When Al1 C2 Mg1 Ni6 in No. 123 (pressurized to 10 GPa) is calculated with AM05, the density of states within about 0.2 eV of the Fermi level is 0.505 states/eV per atom.
When Hf1 Nb1 O4 in No. 115 is calculated with DFT (r2SCAN), the density of states within about 0.2 eV of the Fermi level is 0.655 states/eV per atom.
We ran rev-vdW-DF2 on TaNi3 in I4/mmm (on the lattice of TaPd3) and found that its density of states within about 0.2 eV of the Fermi level is 0.506 states/eV per atom, its mean Fermi velocity is 3.605 10⁵ m/s and its largest spin moment on one atom is 0.000 μB.
We ran DFT-PBEsol on Al3 Cu1 Ni1 Ru3 in No. 38 (+0.5% (001) biaxial strain) and found that its density of states within about 0.2 eV of the Fermi level is 0.947 states/eV per atom, its energy relative to the unstrained cell is 0.820 meV/atom and its mean in-plane stress, positive in tension is 1.973 GPa.
We ran TPSS on B1 Ga1 Sb4 Y2 in No. 6 and found that its density of states within about 0.2 eV of the Fermi level is 0.299 states/eV per atom.
When Cd2 In1 N1 in No. 63 is calculated with revPBE, the density of states within about 0.2 eV of the Fermi level is 0.258 states/eV per atom.
We ran LAK on Li1 Mo1 Se2 in No. 166 and found that its density of states within about 0.2 eV of the Fermi level is 0.752 states/eV per atom and its mean Fermi velocity is 3.177 10⁵ m/s.
When MnB2 in P6/mmm (-1.2% biaxial strain in the (11-20) plane) is calculated with optB88-vdW (remark: not the ground state), the density of states within about 0.2 eV of the Fermi level is 0.320 states/eV per atom, the mean Fermi velocity is 4.835 10⁵ m/s, the spin polarisation near the Fermi level is 0.08 % and the largest spin moment on one atom is 1.766 μB. Experiment gives unstrained MnB2 (P6/mmm) an ordered moment of 2.6 μB (powder, for Mn, neutron diffraction).
When Co3InN in Pm-3m (+1% uniaxial strain along [111]) is calculated with RPBE, the density of states within about 0.2 eV of the Fermi level is 0.557 states/eV per atom, the spin polarisation near the Fermi level is -47.25 %, the largest spin moment on one atom is 1.012 μB, the energy relative to the unstrained cell is 0.776 meV/atom and the uniaxial stress, positive in tension is 2.231 GPa.
We ran RPBE on CsCl-type rhodium aluminide and found that its density of states within about 0.2 eV of the Fermi level is 0.289 states/eV per atom.
When ReIrCu2N6 in R-3 (at 4 GPa) is calculated with TPSS, the density of states within about 0.2 eV of the Fermi level is 0.582 states/eV per atom.
We ran TPSS on AgInAu2Sn in P3m1 (+2.4% biaxial strain in the (10-10) plane) and found that its density of states within about 0.2 eV of the Fermi level is 0.361 states/eV per atom.
When WMo in Cmme (+2% biaxial strain in the (010) plane, other dimensions held) is calculated with DFT (LDA), the density of states within about 0.2 eV of the Fermi level is 0.554 states/eV per atom and the mean Fermi velocity is 7.060 10⁵ m/s.
When L12 Cu3Au in Pm-3m is calculated with DFT-PBEsol, the density of states within about 0.2 eV of the Fermi level is 0.255 states/eV per atom.
We ran DFT-PBE on TiNbCN in P4/mmm and found that its density of states within about 0.2 eV of the Fermi level is 0.380 states/eV per atom and its mean Fermi velocity is 7.255 10⁵ m/s.
When Ba2RuTaO6 in P4/mmm is calculated with DFT (r2SCAN), the density of states within about 0.2 eV of the Fermi level is 0.199 states/eV per atom, the spin polarisation near the Fermi level is -79.29 % and the largest spin moment on one atom is 0.649 μB.
When In2 S2 Te1 in No. 139 is calculated with WC, the density of states within about 0.2 eV of the Fermi level is 0.845 states/eV per atom.
When Co1 Ta1 in No. 187 is calculated with vdW-DF-C09, the density of states within about 0.2 eV of the Fermi level is 1.439 states/eV per atom, the mean Fermi velocity is 2.787 10⁵ m/s, the spin polarisation near the Fermi level is -16.29 % and the largest spin moment on one atom is 0.640 μB.
We ran DFT-PBEsol on Pd2Au3Ag2Si3 in P2/m (remark: doubtful) and found that its density of states within about 0.2 eV of the Fermi level is 0.302 states/eV per atom.
When C1 Li6 Te1 in No. 187 is calculated with DFT (r2SCAN), the density of states within about 0.2 eV of the Fermi level is 0.083 states/eV per atom.
When FeBr3 in P63/mcm (on the lattice of FeCl3) is calculated with rev-vdW-DF2, the density of states within about 0.2 eV of the Fermi level is 0.624 states/eV per atom, the spin polarisation near the Fermi level is -93.30 % and the largest spin moment on one atom is 0.944 μB. When unstrained FeBr3 (R-3) is measured, the ordered moment is 4.9 μB (single crystal, for Fe, 4.8 K, single-crystal neutron diffraction).
We ran DFT (LDA) on Hf4C3N in Pm-3m and found that its density of states within about 0.2 eV of the Fermi level is 0.178 states/eV per atom.
When Ga1 Ni2 Si1 Sr1 in No. 107 is calculated with DFT-PBE, the density of states within about 0.2 eV of the Fermi level is 0.614 states/eV per atom.
We ran SCAN on L12 Pt3Zn in Pm-3m and found that its density of states within about 0.2 eV of the Fermi level is 0.694 states/eV per atom.
We ran DFT-PBEsol on Hf1 Si2 V1 in No. 47 and found that its density of states within about 0.2 eV of the Fermi level is 0.704 states/eV per atom.
We ran SCAN on Co1 Ni2 Pd1 in No. 139 and found that its density of states within about 0.2 eV of the Fermi level is 1.175 states/eV per atom, its mean Fermi velocity is 2.889 10⁵ m/s, its spin polarisation near the Fermi level is -76.58 % and its largest spin moment on one atom is 2.123 μB.
When C2 W1 Zr1 in No. 187 (+1.2% (0001) biaxial strain) is calculated with DFT-PBEsol, the density of states within about 0.2 eV of the Fermi level is 0.646 states/eV per atom, the mean Fermi velocity is 3.012 10⁵ m/s, the energy relative to the unstrained cell is 5.708 meV/atom and the mean in-plane stress, positive in tension is 7.000 GPa.
We ran DFT-PBEsol on Ge4 La1 Li1 Zn4 in No. 99 (-1.5% strain applied along the [110] axis) and found that its density of states within about 0.2 eV of the Fermi level is 0.187 states/eV per atom, its energy relative to the unstrained cell is 0.496 meV/atom and its uniaxial stress, positive in tension is -0.925 GPa.
We ran DFT-PBEsol on LiAu6Cd in P4/mmm (+4.5% shear strain between [110] and [001]) (remark: doubtful) and found that its density of states within about 0.2 eV of the Fermi level is 0.292 states/eV per atom.
When LiPtGa2 in Fm-3m is calculated with DFT-PBEsol, the density of states within about 0.2 eV of the Fermi level is 0.225 states/eV per atom, the mean Fermi velocity is 10.81 10⁵ m/s, the shear modulus (Hill average) is 38.03 GPa, the Young's modulus (Hill average) is 103.1 GPa, the elastic constant C11 is 138.5 GPa and the elastic constant C12 is 109.9 GPa.
When Mo1 S3 Se1 V1 in No. 156 is calculated with optB88-vdW, the density of states within about 0.2 eV of the Fermi level is 0.262 states/eV per atom, the spin polarisation near the Fermi level is -29.94 % and the largest spin moment on one atom is 0.751 μB.
When La1 O6 Pr1 V2 in No. 123 is calculated with DFT (r2SCAN), the density of states within about 0.2 eV of the Fermi level is 0.816 states/eV per atom, the spin polarisation near the Fermi level is 100 % and the largest spin moment on one atom is 2.260 μB.